Calculated properties

[MACE-MPA-0 (machine-learned potential)] tetragonal cesium superoxide, at a pressure of 2 GPa: volume = 22.4 Å³/atom; vs experimental value: CsO2 (I4/mmm) at ambient pressure: volume 24.55 Å³/atom (diffraction)